Simulation summary

monoclinic calcium nitride CaN6 (space group P21/m) by PBEsol -> electron effective mass 1.33 m_e
tetragonal magnesium silver phosphide MgAg4P2 (space group P42/mnm) by HSE06 -> formation energy -0.06 eV/atom
orthorhombic LaGaOSe2 (space group Pbcm) by HSE12s+SOC -> electron effective mass 0.48 m_e
cubic Mg6Si2N (space group Fm-3m) by PBEsol -> volume 16.7 Å³/atom
triclinic Cu2GaAlS3Se (space group P1) by PBEsol -> electron effective mass 0.15 m_e
rhombohedral Al2B3P4As (space group R3m) by SOGGA (remark: doubtful: the gap is so narrow that the bands may be crossed or inverted) -> theoretical smallest direct gap 1.271 eV
rhombohedral potassium magnesium antimonide KMg4Sb3 (space group R-3m) by HSE06 -> volume 30.6 Å³/atom
monoclinic Rb2Ga2SeTe3 (space group C2) by HSE06 -> formation energy -0.85 eV/atom
orthorhombic Zr2CO (space group Pmma), in the Zr2CN lattice by r²SCAN -> electron-phonon coupling constant λ 0.444, electrons' mean free path at 300 K 6.754 nm
cubic potassium palladium hydride KPd2H (space group Fd-3m) by PBEsol -> formation energy -0.17 eV/atom
tetragonal BVO4 (space group I41/amd) by r²SCAN (remark: doubtful) -> lattice thermal conductivity along the c axis at 300 K 44.69 W/(m K)
Cs2NaAsBr2Cl4 (space group I4/mmm) by HSE06 -> formation energy -1.49 eV/atom
trigonal Ga3NPSb (space group P3m1), under an applied pressure of 8 GPa by PBEsol -> volume 17.8 Å³/atom
AlTe (space group R3m), at 4 GPa by r2SCANh -> theoretical band gap 1.11 eV
trigonal disilicon tritelluride (Si2Te3) (space group P-31m) by LDA -> formation energy 0.01 eV/atom [experimental value: Si2Te3 (P-31c): formation enthalpy -18.6 kcal/mol (298 K)]
monoclinic In3Al3AsN4Sb (space group Cm) by optB88-vdW (remark: doubtful) -> density of states within about 0.4 eV of the Fermi level 0.210 states/eV per atom
rhombohedral HgSc4As4Se (space group R3m), +3% strain along [11-20], no Poisson relaxation by revPBE0+SOC -> theoretical smallest direct gap 2.737 eV
SbSF (space group Pnma) by r2SCAN+D3(BJ)-ATM+SOC -> volume 18.9 Å³/atom
tetragonal Cu-Ag-Al compound CuAg2Al (space group I4/mmm) by PET-MAD-S 1.6 (machine-learned potential) -> elastic constant C44 59.90 GPa, Poisson's ratio (Hill average) 0.349, longitudinal speed of sound in a polycrystal 4.200 km/s, transverse speed of sound in a polycrystal 2.024 km/s, elastic Debye temperature 274.3 K
tetragonal Hf-Sc-Zn compound Hf3Sc2Zn (space group P4/mmm) by LDA -> volume 19.7 Å³/atom
AcCuTeO6 (space group P312) by mBEEF -> largest spin moment on one atom 0.991 μB
orthorhombic rubidium hydrogen sulfide (RbHS) (space group Cmcm), 3 GPa, Ama2 starting geometry by BEEF-vdW -> theoretical band gap 3.44 eV
α-calcium metal, ε_[111] = +3%, uniaxial by HSEsol -> theoretical band gap 0.00 eV [experimental value: unstrained Ca (Fm-3m): band gap 0 eV (a metal, no gap)]
CaPbSSe (space group R3m) by PET-OMAD-S (machine-learned potential) -> formation energy -1.31 eV/atom
orthorhombic ordered Ti0.5Zr1.5Ga (space group Fmm2), in the HfZr3Ga2 lattice by r²SCAN -> electron-phonon coupling constant λ 0.597, electrons' mean free path at 300 K 2.557 nm
rhombohedral tin germanide Sn3Ge4 (space group R-3m) by r²SCAN (remark: without LO-TO splitting) -> highest zone-center phonon 269 cm-1
orthorhombic Al-Ni compound Al3Ni2 (space group Immm), under biaxial strain of +2% in the (100) plane by HSE06 (remark: doubtful: it relaxed to a cell whose proportions differ from the given one's by over 8%) -> theoretical band gap 0.00 eV
1T-PdSe2 (space group P-3m1), +1.5% shear strain between [0001] and [1-100] by PBEsol+DMFT -> largest lasting moment of a d shell in the paramagnet 0.045 μB, largest instantaneous moment of a d shell 0.960 μB, mass enhancement of the quasiparticles 1.035
trigonal InAl3SbAs3 (space group P3m1) by PET-MAD-S 1.6 (machine-learned potential) -> shear modulus (Hill average) 32.05 GPa, Young's modulus (Hill average) 81.76 GPa, elastic constant C11 105.9 GPa, elastic constant C12 42.23 GPa, elastic constant C13 30.13 GPa, elastic constant C33 130.0 GPa
hexagonal LiO (space group P63/mmc) by r²SCAN -> volume 8.0 Å³/atom [experimental value: volume 8.47 Å³/atom (diffraction)]
tetragonal Al-Ni-Pt compound Al3NiPt4 (space group I4/mmm) by PBEsol+DMFT -> theoretical band gap 0.00 eV
rhombohedral Mn-Co-Sn compound MnCo2Sn4 (space group R-3m) by PBEsol -> elastic constant C33 226.7 GPa, elastic constant C44 64.59 GPa, Poisson's ratio (Hill average) 0.327, longitudinal speed of sound in a polycrystal 4.629 km/s, transverse speed of sound in a polycrystal 2.348 km/s, elastic Debye temperature 307.1 K